Calculated properties

| compound | space group | functional | enthalpy of formation [eV per atom] | measured |
|---|---|---|---|---|
| COsRe₂ | P3̄m1 | r2SCAN | -0.05 | - |
| MnSe (manganese selenide) | Pm3̄m | PBE | 0.01 | MnSe (Fm-3m): formation enthalpy = -156.5 kJ/mol (powder, 298 K, Knudsen effusion at 1414-1628 K) |
| BaSr2BN3 | P4mm | r²SCAN+rVV10 | -1.12 | - |
| CoMn₂ | I4/mmm | PBE | -0.01 | - |
| ZrCoH₃ (zirconium cobalt hydride) | Cmcm | r2SCAN | -0.44 | - |
| BiRhZr | F4̄3m | r²SCAN+rVV10 | -0.84 | - |
| cubic double perovskite Ba₂IrO₆Sm | - | PBE | -2.31 | - |
| LuO₈TaVY | P2 | r2SCAN | -3.36 | - |
| SrYb3O4 | Pm-3m | r2SCAN | -3.06 | - |
| CsSnF₃ (cesium tin fluoride) | R3m | r²SCAN+rVV10 | -2.70 | - |
| Cs2LiScF6 | Fm-3m | r2SCAN | -3.56 | - |
| CaCuFSb | P4/nmm | r2SCAN | -1.84 | - |